Crystal & Space group & System & Functional & Remark & Calculated bandgap energy [eV] & observed \\
\hline
MgZn2Se3 & Cc, monoclinic & - & DD-r²SCANH with spin-orbit coupling & - & 3.25 & - \\
Gd3InO6 & Ia-3 & - & HSE06 hybrid DFT & - & 3.65 & - \\
Y6Bi17VO36 & P1, triclinic & NSP calculation & r2SCAN meta-GGA & - & 0.87 & - \\
silver sulfide & Cmcm, orthorhombic & - & HSE06 hybrid DFT & - & 1.71 & Ag2S (α): band gap 1.0 eV (approximate) \\
Fe5Ni2 & C2/m, monoclinic & - & r2SCAN meta-GGA & - & 0.00 & - \\
beta-cristobalite silica & I-42d, tetragonal & - & HSE06 hybrid DFT & - & 7.60 & SiO2 (amorphous, fused silica): band gap 9.0 eV (298 K) \\
La3NdHf4O14 & R-3m, rhombohedral & - & HSE06 hybrid DFT & 4f levels left out & 5.85 & - \\
YZn11 & I41/amd, tetragonal & - & r2SCAN meta-GGA & - & 0.00 & - \\
GaAl3N4 & Pm, monoclinic & - & evGW0 & - & 5.72 & Al0.75Ga0.25N (alloy, wurtzite, P63mc): band gap 5.25 eV (film, 300 K, deep-UV photoluminescence) \\
CdUO4 & R-3m & - & HSE06 hybrid DFT & - & 3.53 & - \\
PtIn7Se20 & P1 & - & HSE06 hybrid DFT & - & 1.21 & - \\
RbBS2 & R-3c, rhombohedral & - & r²SCAN+rVV10 & - & 3.13 & - \\
K2CuAsSe4 & Fddd, orthorhombic & - & HSE06 hybrid DFT & - & 1.36 & - \\
Cs2CaF4 & I4/mmm, tetragonal & - & HSE06 hybrid DFT & - & 8.30 & - \\
SrIn2Te2Se2 & Cccm, orthorhombic & - & DD-RSH-CAM with spin-orbit coupling & - & 2.42 & - \\
ZrNbGe & I4/mmm, tetragonal & - & r2SCAN meta-GGA & - & 0.00 & - \\
Cu8Ir(BC2N2)(BC4N4)7(CN)N & P1, triclinic & - & r2SCAN meta-GGA & - & 0.87 & - \\
Cd5SeS4 & R3m & - & HSE06+D3 & - & 1.77 & - \\
clinoenstatite-type magnesium metagermanate & - & - & DD-r²SCANH with spin-orbit coupling & - & 6.40 & MgGeO3 (Pbca): optical gap 5.68 eV (polycrystal, 295 K, diffuse reflectance) \\
La7Cu16CoO32 & P1, triclinic & - & HSE06 hybrid DFT & - & 1.68 & - \\
Ta3O6N & Cm & - & HSE06 hybrid DFT & - & 3.36 & - \\
La16CoCu15Sb32 & I-42m & - & r²SCAN+rVV10 & - & 0.00 & - \\
CuTa2Te4 & C2/m, monoclinic & - & r2SCAN meta-GGA & - & 0.00 & - \\
Ba7Cu24MgO32 & Fmm2, orthorhombic & - & HSE06 hybrid DFT & - & 2.82 & - \\